When O$_8$Ru$_3$Ti (P2/m) is calculated with DFT (PBEsol) (remark: without LO-TO splitting), the highest Γ-point phonon frequency is 743 cm-1. When AlSb (F-43m) is calculated with r2SCAN meta-GGA, the average electronic part of the relative permittivity is 10.36. Experiment gives it an electronic permittivity of 10.24 (cubic). When a sheet of Re2Se3S (+1.5% biaxial strain in its plane) is calculated with DFT (PBE) (remark: doubtful), the electron affinity is 4.0 eV. We ran r2SCAN meta-GGA on TaTi3Si2Ge2 (Pmmm) (+4.5% uniaxial strain along [010]) and found that its longest Ta–X distance (X = first-shell neighbor) is 3.012 Å and its strain averaged over the two transverse directions is -0.821 %. We ran DFT (PBEsol) on ordered Sc$_{0.25}$Ga$_{0.25}$Al$_{0.5}$N (Pm) (+1.5% biaxial strain parallel to (010)) and found that its electron band mass is 0.31 m0. We ran HSE06@PBE on ordered GaTe$_{0.5}$Se$_{0.5}$ (P3m1) (-2.4% biaxial strain parallel to (0001)) and found that its calculated energy gap is 1.2 eV. Experimentally, GaTe0.5Se0.5 (alloy, monoclinic, C2/m) has a band gap of 1.8 eV (nanostructure, photoluminescence). When CFO$_3$RbZn (P$\bar{6}$m2) (lattice parameters set to KZnCO$_3$F values) is calculated with GW (G0W0@PBE), the calculated min. direct gap is 3.481 eV. We ran SevenNet-0 (machine-learned potential) on Sr3Hf2TiO9 (P-3m1) and found that its cell volume per atom is 14 Å^3/atom. When CuPt (P4/mmm) is calculated with rSCAN (remark: doubtful: it includes the strain energy of another functional's geometry), the formation energy from the elements is -0.1 eV atom⁻¹. We ran r2SCAN meta-GGA on GeSi$_{11}$ (C2) (+1.5% [100]/[010] shear strain) (remark: doubtful) and found that its electron band mass is 0.38 m0. When YZr2Ni3Al3 (Imm2) (-1.2% biaxial strain in the (001) plane) is calculated with DFT (PBE), the cell volume per atom is 17 Å^3/atom. When Ni (+0.75% biaxial strain parallel to (001)) is calculated with r2SCAN meta-GGA, the net magnetization is 0.7 μB/atom. As measured, unstrained Ni (Fm-3m) has a saturation moment per atom of 0.6 μB (bulk).